compound	space group	system	theory	remark	result	experimental value
Ca2NbTiO6	P4/mmm	-	GGA-PBE	-	atomic volume 12.4 Å3/atom	-
TiSnS<sub>4</sub>	#8	freestanding sheet, 2 layers	DFT-LDA	doubtful	DOS near E<sub>F</sub> (about ±0.2 eV) 0.183 states/eV per atom	-
Bi<sub>2</sub>Sb<sub>2</sub>Se<sub>3</sub>Te<sub>3</sub>	#6	freestanding sheet, 2 layers	PBE+D3(BJ)	-	calculated bandgap 0.36 eV	-
WMoTe<sub>4</sub>	#187	-	PBE+D3(BJ)	-	calculated widest DOS gap near the Fermi level E<sub>F</sub> 0.635 eV; calculated energy of the lowest unoccupied state relative to the highest occupied state 0.635 eV	-
Zn2SnSiO6	R3	-	RPBE	-	electron effective mass 0.27 mₑ	-
RuAl	R-3m	neutral Ru-on-Al antisite, under -1.5% of biaxial strain in the (111) plane, 32-atom cell	GGA-PBE	-	DOS near E<sub>F</sub> (about ±0.4 eV) 0.792 states/eV per atom	-
Au<sub>2</sub>PTe<sub>3</sub>I<sub>2</sub>	#6	-	optB88-vdW	-	atomic volume 29.7 Å3/atom	-
CsRbIn<sub>2</sub>Te<sub>4</sub>	#5	arsenic substitutional on tellurium (site 2 of 2), 1 in 16	r2SCAN+D3(BJ)-ATM	-	total magnetization of the cell 1 μB; highest spin magnetic moment among all atomic sites 0.386 μB	-
orthorhombic GeSe	-	freestanding sheet, 1 layer	HSE06@PBE	-	calculated bandgap 1.67 eV	GeSe (Pnma): band gap 1.26 eV (nanostructure, 4 layers, diffuse reflectance)
W<sub>2</sub>MoSi<sub>6</sub>	#21	(001)-oriented surface, 19.8 Å film	GGA-PBE	doubtful: it includes the strain energy of another functional's geometry	surface energy σ 1.97 J/m2	-
Ge<sub>4</sub>Si<sub>3</sub>C	#156	neutral antisite germanium on the silicon sublattice (site 3 of 3), 32-atom cell	optB86b-vdW	-	DOS near E<sub>F</sub> (about ±0.4 eV) 0.107 states/eV per atom	-
YScAlInN<sub>4</sub>	#25	-	HSE	-	calculated bandgap 2.37 eV	-